Simulation summary

## tetragonal AgCu₂Pd (P4/mmm, No. 123)
r2SCAN meta-GGA results
volume: 13.8 Å³/atom

## IrCoAl2 (Fm-3m)
r2SCAN meta-GGA results
volume: 12.5 Å³/atom

## Sc3InYN5 (Imm2)
HSE06 hybrid DFT results
volume: 12.2 Å³/atom

## tetragonal Sn₅C (I4̄m2, No. 119)
OFR2 results
volume: 27.6 Å³/atom

## tetragonal AlIn₄P₄As (I4̄m2, No. 119)
GFN1-xTB (tight binding) results
volume: 25.6 Å³/atom

## orthorhombic AuIrWV (Pmmm, No. 47)
DFT-LDA results
volume: 14.4 Å³/atom

## Cs2PbCl2At2 (I4/mmm)
DFT (PBEsol) results
volume: 43.7 Å³/atom

## orthorhombic CuZn₂Pt (Cmmm, No. 65)
DFT-LDA results
volume: 13.0 Å³/atom

## tetragonal MgCuAgSiSe₄ (I4̄, No. 82)
DFT-LDA results
volume: 22.6 Å³/atom

## tetragonal MnBaSi (P4/nmm, No. 129)
rVV10 results
volume: 27.3 Å³/atom

## tetragonal Sn₂ZrTiSb₂ (P4mm, No. 99)
DFT-LDA results
volume: 21.7 Å³/atom

## La5P4As (Immm)
DFT (PBEsol) results
volume: 27.1 Å³/atom

## tetragonal PtMn₂W (P4/mmm, No. 123)
DFT-LDA results
volume: 12.6 Å³/atom

## ZrCuSn (P63mc)
optPBE-vdW results
volume: 19.2 Å³/atom

## monoclinic SnSeS₄ (P2/m, No. 10), external pressure of 2 GPa
r²SCAN+rVV10 results
volume: 21.0 Å³/atom

## trigonal Zn₃Ir₂ (P3̄m1, No. 164)
BEEF-vdW results
volume: 16.4 Å³/atom

## tetragonal GaCuMg₂Se₄ (I4̄2m, No. 121)
r2SCAN meta-GGA results
volume: 24.0 Å³/atom

## BaAsF (Cmcm), +1% biaxial strain in the (001) plane
DFT (PBEsol) results
volume: 23.5 Å³/atom

## monoclinic PbO₂ (plumbic oxide) (C2/m, No. 12)
DFT (PBEsol) results
volume: 14.8 Å³/atom
experimental value: PbO2 (P42/mnm): volume = 13.88 Å³/atom (diffraction)

## orthorhombic Pd₂TiMg (Immm, No. 71)
HSE06 hybrid DFT results
volume: 15.6 Å³/atom

## cubic Cu₃As (copper(I) arsenide) (Pm3̄m, No. 221)
AM05 results
volume: 23.1 Å³/atom
experimental value: Cu3As (P-3c1): volume = 13.48 Å³/atom (diffraction)

## tetragonal AlGa₂ZnCa (I4̄m2, No. 119), (001) plane strained biaxially by +3%
r²SCAN+SOC results
volume: 20.0 Å³/atom

## trigonal Mg₂CdO₃ (P3m1, No. 156)
r²SCAN+rVV10 results
volume: 13.1 Å³/atom

## chalcopyrite AlGaAs₂
GFN1-xTB (tight binding) results
volume: 22.8 Å³/atom